Computed values

We ran HSE06+D3 on silicon(IV) fluoride in I-43m (remark: without LO-TO splitting) and found that its top optical phonon is 987 cm-1.
Measurements on unstrained GaS (hexagonal, P63/mmc) find a smallest direct gap of 3.05 eV. We ran DD-PBE0 on beta-gallium monosulfide (+1% strain applied along the [11-20] axis) and found that its calculated smallest direct gap is 2.757 eV.
When MgAl2Se4 in I-42m ((001) biaxial strain, ε = +3%) is calculated with GW (G₀W₀@r²SCAN), the calculated smallest direct gap is 3.636 eV.
In experiments on unstrained BeTe (zincblende, F-43m), the hole mobility is 20 cm²/(V s) (298 K). When B3 beryllium telluride (under +0.75% shear between [110] and [001]) is calculated with PBEsol on HSE06 bands + SOC, the electron mobility at 300 K (mean over directions) is 381.4 cm²/(V s) and the hole mobility at 300 K (mean over directions) is 537.0 cm²/(V s).
We ran DFT (LDA) on CuAl2Se4 in I-42m (remark: doubtful: it includes the strain energy of another functional's geometry) and found that its energy of formation is -0.6 eV/atom.
We ran DFT-HSE06 on BaZnSi in P63/mmc and found that its density of states within about 0.2 eV of the Fermi level is 0.132 states/eV per atom.
We ran DFT-r2SCAN on RbKS5 in Cm (on the lattice of RbKSe5) and found that its static permittivity is 9.
Experimentally, V2O5 (Pmmn) has an electronic permittivity of 4 and a refractive index of 2.42. We ran DFT-r2SCAN on high-pressure delta-divanadium pentoxide and found that its lowest optical phonon at the zone centre (negative if imaginary) is 103.4 cm⁻¹, its mean electronic relative permittivity is 7.941 and its long-wavelength refractive index (mean over directions) is 2.818.
When NbRuCo2 in P4/mmm (lattice fixed to that of VRuCo2) is calculated with BEEF-vdW, the calculated band gap is 0.0 eV.
Measurements on unstrained ZrS (P4/nmm) find a volume of 19.88 Å³/atom (diffraction). When WC-type zirconium monosulfide ((10-10) biaxial strain, ε = +2%) is calculated with rMS-RPBEl, the volume is 18 Å³/atom.
We ran PET-OMAD-S (machine-learned potential) on GaAlB3N5 in R3m (10 GPa) (remark: without LO-TO splitting) and found that its top optical phonon is 1234 cm-1.
When ordered ZnS0.8Se0.2 in R3m is calculated with DFT-r2SCAN, the calculated smallest direct gap is 2.150 eV.
We ran DFT-r2SCAN on ZrRu2Zn in P4/mmm and found that its lowest optical phonon at the zone centre (negative if imaginary) is 92.82 cm⁻¹.
We ran DFT-r2SCAN on RbSc2Cl7 in Cmmm (-1.5% biaxial strain in the (001) plane) and found that its energy relative to the unstrained cell is 3.945 meV/atom and its mean in-plane stress, positive in tension is -1.649 GPa.
Measurements on TiN (Fm-3m) find a volume of 9.49 Å³/atom (diffraction). We ran BEEF-vdW on rock-salt titanium(III) nitride in Fm-3m and found that its volume is 10 Å³/atom.
We ran DFT-HSE06 on KAlO3 in P4mm and found that its energy of formation is -1.3 eV/atom.
We ran DFT-r2SCAN on Ba4Pt2ZnCuSb4 in Imm2 and found that its lowest optical phonon at the zone centre (negative if imaginary) is 49.99 cm⁻¹.
We ran DFT-HSE06 on ZrGe2S5Te in Cm (remark: doubtful: it includes the strain energy of another functional's geometry) and found that its energy of formation is -0.6 eV/atom.
We ran PET-OMat-S (machine-learned potential) on ScHfMo4 in F-43m and found that its lowest optical phonon at the zone centre (negative if imaginary) is 131.6 cm⁻¹.
When TiTa2 in I4/mmm is calculated with DFT-HSE06 (remark: doubtful: it relaxed to a cell whose proportions differ from the given one's by over 8%), the volume is 18 Å³/atom.
When VW3N4 in Amm2 is calculated with DFT-PBEsol, the energy of formation is -0.6 eV/atom.
When BaBi2O6 in P-31m is calculated with WC, the volume is 18 Å³/atom.
When BiSbSeTe2 in P2/m (-0.75% strain applied along the [010] axis) is calculated with PET-OMAD-S+D3(BJ) (machine-learned potential) (remark: without LO-TO splitting), the top optical phonon is 166 cm-1.
We ran r²SCAN+D3(BJ)+SOC on ScBrI2 in C2/m (remark: doubtful) and found that its mean electron mass is 1.04 m_e.
When BaMg4Ga2Sn in P4/mmm is calculated with DFT-r2SCAN, the calculated band gap is 0.0 eV.
When In2AlNAs2 in I-4m2 (+0.5% biaxial strain in the (001) plane) is calculated with DFT-r2SCAN, the lowest optical phonon at the zone centre (negative if imaginary) is 73.04 cm⁻¹.
We ran DFT-PBEsol on TiVN in P4/nmm and found that its energy of formation is -1.3 eV/atom.
We ran DFT-HSE06 on Ta2NbRu in P4/mmm and found that its volume is 17 Å³/atom.
When NaLi3ZrSe4 in P-43m is calculated with WC, the hole mass (harmonic mean over directions) is 1.624 m_e, the shear modulus (Hill average) is 6.13 GPa, the Young's modulus (Hill average) is 16.55 GPa, the elastic constant C11 is 36.63 GPa and the elastic constant C12 is 9.49 GPa.
We ran DFT-HSE06 on Zn4As2IBr in I-4 and found that its calculated band gap is 2.2 eV.
We ran DFT-r2SCAN on NbPdGe in P6_3/mmc and found that its density of states within about 0.2 eV of the Fermi level is 0.544 states/eV per atom, its Drude plasma energy (mean over directions) is 3.091 eV, its Drude plasma energy (in the basal plane) is 2.909 eV, its Drude plasma energy (along c) is 3.425 eV, its resistivity times mean free path, ρλ (mean over directions) is 18.25 10⁻¹⁶ Ω m² and its resistivity times mean free path, ρλ (in the basal plane) is 20.90 10⁻¹⁶ Ω m².
We ran r²SCAN+D3(BJ) on BiSeBr in R3m and found that its volume is 32 Å³/atom.